Calculated properties

We ran r2SCAN+SOC on orthorhombic MoHfTaC3 (space group Imm2) and found that its formation energy is -0.61 eV/atom.

When MgSc2O (space group R-3m) is calculated with optB86b-vdW, the formation energy is -1.60 eV/atom.

When hexagonal ordered Ba0.5Sr0.5As (space group P-6m2) is calculated with r²SCAN, the formation energy is -1.29 eV/atom.

When monoclinic ZrSnPtSe6 (space group Cm) is calculated with optPBE-vdW, the formation energy is -0.67 eV/atom.

When Ge8Si7C (space group R3m) is calculated with r²SCAN, the formation energy is 0.18 eV/atom.

We ran PET-MAD-S 1.6 (machine-learned potential) on hexagonal LuVN2 (space group P6_3/mmc) and found that its formation energy is -1.54 eV/atom.

We ran PBEsol on tetragonal KSr2SbO (space group P4/mmm) and found that its formation energy is -1.55 eV/atom.

When hexagonal Rh2Cu3Al3 (space group P-62m) is calculated with SCAN+rVV10 (remark: doubtful: it includes the strain energy of another functional's geometry), the formation energy is -0.59 eV/atom.

We ran PET-MAD-S 1.6 (machine-learned potential) on Rb2InScS4 (space group P-3m1) and found that its formation energy is -1.58 eV/atom.

When monoclinic Ga3PAsSb (space group Cm) is calculated with PET-OMat-S (machine-learned potential), the formation energy is -0.27 eV/atom.

When tetragonal TaNb2W3 (space group P4/mmm) is calculated with TPSS, the formation energy is -0.07 eV/atom.

We ran PBEsol on Sr2Si2AsP3 (space group C2) and found that its formation energy is -0.69 eV/atom.

When K2PdCl3Br (space group Amm2) is calculated with HSE06, the formation energy is -1.51 eV/atom.

We ran PBEsol on tetragonal RbMgSb (space group P4/nmm) and found that its formation energy is -0.58 eV/atom.

When cubic LaFeO3 (space group Pm-3m) is calculated with RPA@r2SCAN, the formation energy is -2.60 eV/atom. Experimentally, LaFeO3 (Pnma) has a formation enthalpy of -2.801 eV/atom (compiled experimental thermochemistry).

We ran HSE06 on monoclinic ordered Cd0.75Zn0.25S0.75Se0.25 (space group Pm) and found that its formation energy is -0.81 eV/atom.

When cubic CdRhNiIn (space group F-43m) is calculated with r2SCAN+rVV10, the formation energy is -0.21 eV/atom.

When cubic Sc6Al2BO (space group Fm-3m) is calculated with SCAN, the formation energy is -1.05 eV/atom.

When Ca2CdO3 (space group P-3m1) is calculated with LDA, the formation energy is -2.72 eV/atom.

We ran r²SCAN on rhombohedral LiAgPb2I6 (space group R3) and found that its formation energy is -0.91 eV/atom.

We ran MS2 on monoclinic RbCu2AgTeSe (space group Cm) (remark: doubtful: it includes the strain energy of another functional's geometry) and found that its formation energy is -0.30 eV/atom.

We ran PBEsol on tetragonal Zn2SiO4 (space group I-42m) and found that its formation energy is -2.08 eV/atom. Experiment gives Zn2SiO4 (R-3) a formation enthalpy of -1636.7 kJ/mol (298 K).

When tetragonal AgTi4 (space group I4/mmm) is calculated with r²SCAN, the formation energy is 0.01 eV/atom.

When Ba3Ti2SnO9 (space group P-3m1) is calculated with r2SCAN+D3(BJ)-ATM (remark: doubtful: it includes the strain energy of another functional's geometry), the formation energy is -3.15 eV/atom.